Simulation summary

Crystal & Space group & System & Theory & Remark & Result & expt. \\
\hline
Ga$_3$As$_2$Sb & P3m1, no. 156 & tellurium atom occupying an antimony lattice site (site 1 of 2), 1 in 6 & PBE & - & lattice parameter along the a axis 4.216 Å; cell length c 20.45 Å; average distance from the dopant site to its 4 nearest neighbors 2.748 Å; lattice volume change on a per-atom basis 0.974 % & - \\
ZrVC$_2$ & R$\bar{3}$m, no. 166 & (11$\bar{2}$0) facet, 6.2 Å film & PBEsol & - & near-Fermi-level density of states (DOS, window half-width ≈ 0.2 eV) 0.410 states/eV per atom & - \\
NbCo2 & Fd-3m & neutral Nb vacancy, 24-atom cell & PBEsol & doubtful & total spin magnetic moment of the cell 0.006 Bohr magnetons; max. atomic spin moment m$_s$ 0.000 Bohr magnetons; spin polarization near the Fermi level -5.48 % & - \\
Na6AuAgO4 & Cmmm & - & r2SCAN & - & CBM effective mass 1.15 mₑ & - \\
Cu3In2AlO6 & C2/m & (100) surface, 21.4 Å film & LDA & doubtful: the gap is so narrow that the bands may be crossed or inverted & calculated E$_g$ 0.09 eV & - \\
GaAlO$_3$ & Cm, no. 8 & - & MACE-MPA-0 (machine-learned potential) & - & formation enthalpy -2.57 eV atom⁻¹ & - \\
zinc blende gallium phosphide & F$\bar{4}$3m, no. 216 & (110) facet, 15.6 Å film & MS2 & - & VBM depth below vacuum 5.58 eV & ionisation energy 6.01 eV ((110) face) \\
SnPb$_2$Mg$_3$Se$_6$ & C2/m, no. 12 & (010) facet, 18.5 Å film & revTPSS & - & electron affinity 3.50 eV & - \\